DFT results

| formula | symmetry | system | theory | mean atomic volume [A^3/atom] | observed |
|---|---|---|---|---|---|
| NaSr4Al2B8O18Cl3 | P42nm | - | r²SCAN | 12.9 | - |
| Sr3CaY2MgSn5O18 | P21/m | - | HSE06 | 12.5 | - |
| AgPSe | Cmc2₁ | - | r²SCAN | 23.0 | - |
| RaSe₇Tl₄ | Cmm2 | nonmagnetic calculation | r²SCAN+rVV10 | 30.5 | - |
| Au₃Ba₄Pt₉ | R-3m | - | r²SCAN | 25.2 | - |
| MgSnSbAs | I212121 | - | r²SCAN | 31.0 | - |
| Ag₃BiO₃ | R3c | - | optB86b-vdW | 16.7 | Ag3BiO3 (I41): volume = 15.83 Å³/atom (diffraction) |
| In₂PbS₄ | Pnma | - | r²SCAN | 22.6 | volume = 22.13 Å³/atom (diffraction) |